Calculated properties

compound & space group & method & result & expt. \\
\hline
Mg2Be3STe4 & R3m & r²SCAN & lowest zone-center optical phonon frequency (negative if imaginary) 28.21 1/cm & - \\
CdGeP₂ chalcopyrite & - & GGA-PBEsol & elastic stiffness c44 49.50 GPa; Poisson's ratio (Hill) 0.285; polycrystalline longitudinal sound velocity 5.151 km s⁻¹; polycrystalline shear wave velocity 2.827 km s⁻¹; Debye temperature from elastic wave velocities 334.0 K & Debye temperature 340 K \\